- InO(OH) [Pmn21], (110) surface: r2SCAN+rVV10 ionization potential (IP) 6.8 eV
- MgTa2N4 [Cmcm]: HSE06 average volume per atom 11 Å^3/atom
- potassium protactinium oxide (K₃PaO₄) [Cmmm]: HSE06 net magnetization 0.0 Bohr magnetons per atom
- LaNi₂AsN [Cmcm]: phonons alone in r2SCAN, at 300 K electron MFP at room temperature (r²SCAN, incl. SOC correction if any) 4.3 nm, phonon-limited electrical resistivity at room temperature 38.25 μΩ-cm [experiment: resistivity 350 μΩ cm (polycrystal, 295 K, DC resistivity)]
- chalcopyrite AgAlSe₂: r2SCAN κ_lat along the a axis at room temperature from the phonon Boltzmann equation in r2SCAN 0.92 W/mK, lattice contribution to the thermal conductivity along b at room temperature (Boltzmann transport, r2SCAN meta-GGA) 0.92 W/mK, lattice thermal conductivity along [001] at room temperature obtained by solving the BTE with r2SCAN force constants 0.72 W/mK, mean free path above which phonons carry half of the heat at room temperature (Boltzmann transport, r²SCAN) 10.2 nm, Tr(κ_L)/3 of the isotopically pure material at room temperature (BTE, r2SCAN functional) 0.86 W/mK, τ_4ph⁻¹/τ_tot⁻¹ for heat-carrying modes (r2SCAN-BTE, T = 300 K) 35.0 %
- Sr3TiNb4O15 [Pc]: r2SCAN, static, by perturbation theory zero-frequency NLO coefficient d for co-polarized fields, maximized over direction 16.71 pm/V, static Kurtz–Perry coefficient d_KP 10.26 pm/V
- mercury zinc telluride (HgZnTe₂) [P4̄m2]: HSE06 theoretical E_g 1.0 eV
- In3AlAs4 [P-43m]: HSE06 theoretical E_g 1.0 eV